1. Hf3NbFe8 intermetallic [P3m1], -1.6% uniaxial deformation along [0001]: DFT-PBE a-axis lattice constant 4.927 Å, lattice parameter c 7.855 Å, ρ 10.81 g/cm³, average nearest-neighbor distance 2.556 Å, shortest Hf–neighbor distance in the first coordination shell 2.789 Å, longest Hf bond length in the first coordination shell 3.013 Å
2. GaB5N3P3 [Amm2]: r2SCAN+D3(BJ) DOS near EF (about ±0.4 eV) 0.275 states/eV per atom
3. GaIn3PSb2As [Pmm2], -1% uniaxial deformation along [001]: PET-OMat-S (machine-learned potential) lowest ω_opt(Γ) (< 0 if imaginary) 43.28 cm^-1
4. Sn3ZnO4 [R3m]: DFT (LDA) me* 0.63 m0
5. hafnium zirconium oxide Hf3ZrO8 [Pmm2]: PBEsol0 (remark: doubtful: it includes the strain energy of another functional's geometry) total energy with respect to the I-42m-ordered phase -0.075 meV atom⁻¹
6. calcium magnesium silicide CaMgSi [Pnma], +0.8% uniaxial deformation along [001]: AM05 calculated bandgap 0.00 eV; vs expt.: unstrained CaMgSi (Pnma): band gap 0.26 eV (photoemission)
7. Al2NBr [R3m], at 1 GPa: DFT-PBEsol a-axis lattice constant 3.190 Å, lattice parameter c 24.30 Å, ρ 3.441 g/cm³, average nearest-neighbor distance 2.226 Å, d_avg (Al site to first-shell neighbours) 2.901 Å
8. hafnium tungsten carbide HfWC2 [R-3m], +1.2% (11-20) biaxial strain: DFT-r2SCAN volume 11.4 Å3/atom
9. scandium niobium phosphide ScNbP2 [Pmc2_1]: DFT-r2SCAN ρ 5.167 g/cm³, average nearest-neighbor distance 2.547 Å, a-axis lattice constant 4.240 Å, lattice parameter b 4.857 Å, lattice parameter c 6.236 Å, avg. NN distance at the P site (2 neighbors) 2.587 Å
10. Ga6NP3Sb2 [P3m1]: DFT-r2SCAN calculated bandgap 0.00 eV
11. cesium lead iodide CsPbI3 [Pm-3m], in the unit cell of CsPbBr3: PBE+D3(BJ) G_Hill 13.10 GPa, Hill-averaged Young's modulus 35.35 GPa, elastic stiffness constant C11 92.44 GPa, elastic stiffness constant C12 12.26 GPa, elastic stiffness constant C44 4.74 GPa
12. In3GaN4 [P3m1], +0.8% uniaxial strain along [0001]: PET-OMat-S (machine-learned potential) strain energy 0.566 meV atom⁻¹, uniaxial stress (tension positive) 1.567 GPa